DFT results

AlGaP$_{2}$ (P$\bar{4}$m2, tetragonal) / DFT-PBEsol / hole mass (harmonic mean over directions) 0.271 m_e
iron diantimonide (Pa$\bar{3}$, cubic) / DFT (LDA) / density of states within about 0.4 eV of the Fermi level 1.255 states/eV per atom / spin polarisation near the Fermi level -54.71 % / largest spin moment on one atom 1.483 μB
Sr2MnO3 (C2/c) / PBE+U / largest spin moment on one atom 4.400 μB
TiGe3O8 (Immm), on the lattice of TiSi3O8 / DFT-HSE06 / calculated band gap 3.96 eV
MgZnSe$_{2}$ (Cm, monoclinic), under biaxial strain of +0.8% in the (100) plane / DFT-PBEsol / mean electron mass 0.14 electron masses
γ-silicon nitride / DFT-PBE / calculated band gap 3.39 eV [experiment: band gap 4.8 eV (cubic spinel, powder, soft X-ray absorption and emission spectroscopy)]
CuIn$_{2}$Al$_{3}$O$_{8}$ (Cm, monoclinic), biaxially strained by +1.6% in the (001) plane, cell otherwise fixed / DFT (LDA) / calculated band gap 0.00 eV
ZrTiSnSe$_{6}$, isolated sheet, -1.2% in-plane biaxial strain / DFT-HSE06 / electron affinity 5.19 eV
SrAl$_{2}$TiO$_{6}$ (P4/mmm, tetragonal) / DFT-PBEsol / hole mass (harmonic mean over directions) 0.616 m_e
T1-phase sodium niobate / DFT-PBEsol / density 4.624 g/cm³ / mean distance to the nearest neighbour 2.074 Å / lattice constant a 7.721 Å / lattice constant b 7.806 Å / lattice constant c 7.812 Å / shortest distance from Nb to another atom 1.978 Å [experiment: NaNbO3 (orthorhombic, Pbcm): density 4.55 g/cm³]
HfWO$_{4}$ (P4/mmm, tetragonal), under biaxial strain of +2% in the (110) plane / DFT-PBEsol / lattice constant a 3.546 Å / lattice constant c 4.954 Å / density 11.37 g/cm³ / mean distance to the nearest neighbour 2.145 Å / shortest distance from W to its first shell of neighbours 2.136 Å / longest distance from W to its first shell of neighbours 2.136 Å
Re$_{4}$S$_{3}$Se$_{5}$ (P3m1, trigonal) / PBE+D3(BJ) / volume 18.0 Å³ per atom
YAlN$_{2}$ (C2/m, monoclinic) / HSEsol / calculated band gap 1.40 eV
YSeH (P$\bar{6}$m2, hexagonal) / PET-OMAD-S+D3(BJ) (machine-learned potential) / volume 15.4 Å³ per atom
VHfSSe$_{3}$ (P3m1, trigonal), spin polarization neglected / DFT (LDA) (remark: doubtful: it includes the strain energy of another functional's geometry) / energy relative to the ferromagnetic start -0.19 meV per V atom
TiNbRu$_{2}$ (Fm$\bar{3}$m, cubic) / DFT-PBE (remark: without LO-TO splitting) / top optical phonon 210 cm⁻¹
CuAgCl$_{2}$ (P$\bar{4}$m2, tetragonal) / DFT-PBEsol / bulk modulus 47 GPa
LuCoGa$_{5}$ (P4/mmm, tetragonal), under uniaxial strain of -3% in the [001] direction, other dimensions fixed / DFT-r2SCAN / density of states within about 0.2 eV of the Fermi level 0.254 states/eV per atom / energy relative to the unstrained cell 9.367 meV/atom / uniaxial stress, positive in tension -6.359 GPa
RhCo$_{3}$ (R$\bar{3}$m, rhombohedral) / DFT-PBE / volume 12.0 Å³ per atom
Li$_{2}$SbNbO$_{6}$ (P4/m, tetragonal) / DFT-PBEsol / calculated band gap 1.53 eV
NbMoO$_{5}$ (Amm2, orthorhombic) / DFT-r2SCAN / density of states within about 0.2 eV of the Fermi level 0.143 states/eV per atom / spin polarisation near the Fermi level 56.47 % / largest spin moment on one atom 0.832 μB
PdPtCo$_{2}$O$_{4}$ (C2/m, monoclinic), under biaxial strain of -3% in the (100) plane / PET-OMAD-S (machine-learned potential) / volume 9.6 Å³ per atom
K$_{5}$ClBr$_{4}$ (I4/mmm, tetragonal) / DFT-PBE / energy of formation -1.86 eV per atom
hexagonal close-packed iridium, pressure: 5 GPa / DFT (LDA) / volume 13.9 Å³ per atom [experiment: Ir (Fm-3m) at ambient pressure: volume 14.15 Å³/atom (diffraction)]